In2GaAl3N6 [Cm], +1.5% biaxial strain in the (001) plane / LDA / calculated bandgap: 1.42 eV
NaAlTe2 [I4/mcm, #140], -0.5% isotropic strain within the (001) plane / GLLB-SC (remark: doubtful) / harmonic mean of the directional hole effective masses: 0.512 m0
Rb2ThF6 [P-62m, #189] / r2SCAN / Voigt–Reuss–Hill shear modulus: 20.43 GPa / modulus of elasticity (Hill average): 53.60 GPa / second-order elastic constant C11: 70.71 GPa / second-order elastic constant C12: 36.57 GPa / second-order elastic constant C13: 23.31 GPa
SnCd2Se3 [I4/mmm, #139], +2.4% (100) biaxial strain, out-of-plane dimension fixed / PW91 / mean density of states in a window of roughly ±0.2 eV centred on EF: 0.167 states/eV per atom
B2 AuCd [Pm-3m] / PBEsol / mean density of states in a window of roughly ±0.2 eV centred on EF: 0.248 states/eV per atom / ⟨vF⟩: 15.31 10⁵ m/s / second-order elastic constant C11: 116.9 GPa / second-order elastic constant C12: 116.8 GPa / second-order elastic constant C44: 51.64 GPa / Voigt–Reuss–Hill shear modulus: 16.52 GPa [measured: C11 = 90.3 GPa (bcc, single crystal, ordered), C12 = 82.9 GPa (bcc, single crystal, ordered), C44 = 43.9 GPa (bcc, single crystal, ordered)]
Hf3ZrO8 [P-4m2, #115], +0.8% isotropic strain within the (100) plane / PBEsol / V/N: 11.1 Å³/atom
ZrTa2C3 [C2/c] / revPBE / mean density of states in a window of roughly ±0.4 eV centred on EF: 0.288 states/eV per atom
LuSi2TaO8 [I-4] / HSE06@PBE / calculated bandgap: 5.37 eV
calcite calcium carbonate [R-3c, #167], -0.8% isotropic strain within the (0001) plane / PBE / calculated bandgap: 5.12 eV
PbBrI [P3m1, #156] / LDA / calculated smallest direct gap: 2.052 eV
AgCuSn2 [P-3m1, #164] / PBE (remark: without LO-TO splitting) / ω_max(Γ): 186 cm^-1
TaNbN2 [P-6m2, #187] / vdW-DF-C09 / V/N: 10.5 Å³/atom
hafnium zirconate (HfZrO4) [P-4m2, #115] / r2SCAN / calculated bandgap: 4.84 eV
Pt4S2SeTe5 [P3m1, #156] / rev-vdW-DF2 / formation energy from the elements: -0.05 eV/atom
SnSi4C5 [R3m, #160], +1.5% (10-10) biaxial strain, out-of-plane dimension fixed / PBEsol / average distance from each atom to its closest neighbor: 1.923 Å / shortest C–X distance (X in the first shell): 1.872 Å / maximum first-shell C–neighbour separation r_max: 2.069 Å
InScZnO4 [R3m, #160], at 4 GPa / LDA / unit-cell edge length a: 3.350 Å / c-axis lattice parameter: 25.83 Å / density ρ: 5.737 g cm⁻³ / average distance from each atom to its closest neighbor: 1.993 Å / shortest Zn–X distance (X in the first shell): 1.933 Å / maximum first-shell Zn–neighbour separation r_max: 1.996 Å
CrPt2CoO4 [P-1, #2], +2.4% (010) biaxial strain, out-of-plane dimension fixed / PBEsol / total magnetic moment per atom: 0.00 Bohr magnetons per atom
beta-tritin tetranitride / PBE / density ρ: 5.698 g cm⁻³ / average distance from each atom to its closest neighbor: 2.051 Å / unit-cell edge length a: 8.939 Å / c-axis lattice parameter: 3.472 Å / Sn-site bond length averaged over the 4 nearest neighbours: 2.060 Å [measured: Sn3N4 (γ, spinel, Fd-3m): density = 7.42 g/cm³]
gallium monoarsenide (GaAs) [P63/mmc, #194] / GFN1-xTB (tight binding) / Voigt–Reuss–Hill shear modulus: 15.81 GPa / modulus of elasticity (Hill average): 43.89 GPa / energy relative to zinc blende: 256.0 meV per atom / νH: 0.388 / vL (polycrystal): 3.771 km s⁻¹ / transverse sound velocity vt of the polycrystalline aggregate: 1.615 km s⁻¹ [measured: GaAs (F-43m): shear modulus = 48.7 GPa, Young's modulus = 123 GPa, Poisson's ratio = 0.24, longitudinal speed of sound = 5.24 km/s, transverse speed of sound = 3.35 km/s (300 K)]
Mg2HfZrO6 [P4/mmm] / LDA / effective mass of electrons: 0.24 m0
Hf2WMo3N6 [P3m1, #156], at 6 GPa / PBEsol / mean density of states in a window of roughly ±0.4 eV centred on EF: 0.343 states/eV per atom
HfZr2VSe8 [R3m, #160], at 4 GPa / PBEsol (remark: doubtful: the average over energy may be far from the value at the Fermi level itself, and can even change the other way) / mean density of states in a window of roughly ±0.4 eV centred on EF: 0.435 states/eV per atom
defect chalcopyrite cadmium selenogallate [I-4, #82], -1% isotropic strain within the (110) plane / r2SCAN / calculated smallest direct gap: 1.923 eV [measured: unstrained CdGa2Se4 (I-4): smallest direct gap = 2.5 eV (direct, photoconductivity)]
Ba2ZrHfO6 [Fm-3m], on the lattice of Ba2ZrTiO6 / PBE (remark: without LO-TO splitting) / ω_max(Γ): 861 cm^-1
elemental sulfur (S) [P3121, #152] / PET-OMat-S (machine-learned potential) / V/N: 34.2 Å³/atom [measured: S (Fddd): volume = 25.76 Å³/atom (298 K, diffraction)]
olivine-type Mg2SnS4, uniaxially strained by +1.2% along [010] / LDA / effective mass of electrons: 0.24 m0
TaZrN2 [P3m1, #156] / r2SCAN+rVV10 / mean density of states in a window of roughly ±0.2 eV centred on EF: 0.677 states/eV per atom / ⟨vF⟩: 3.012 10⁵ m/s
Ga2SbF [P-6m2] / rev-vdW-DF2 / V/N: 24.9 Å³/atom
half-Heusler YNiBi / PBEsol / Voigt–Reuss–Hill shear modulus: 55.03 GPa / modulus of elasticity (Hill average): 136.9 GPa / second-order elastic constant C11: 183.3 GPa / second-order elastic constant C12: 41.93 GPa / second-order elastic constant C44: 46.51 GPa
TiSi3C4 [P3m1, #156], uniaxially strained by -1.5% along [11-20] / LDA / harmonic mean of the directional hole effective masses: 0.575 m0 / elastic strain energy: 3.007 meV per atom / uniaxial normal stress (compression negative): -5.932 GPa
TiNi5 [F-43m, #216] / LDA / mean density of states in a window of roughly ±0.2 eV centred on EF: 1.043 states/eV per atom / Voigt–Reuss–Hill shear modulus: 113.2 GPa / modulus of elasticity (Hill average): 292.9 GPa / second-order elastic constant C11: 368.4 GPa / second-order elastic constant C12: 171.5 GPa / second-order elastic constant C44: 124.2 GPa
CoMnO3 [R-3] / PBEsol / V/N: 9.1 Å³/atom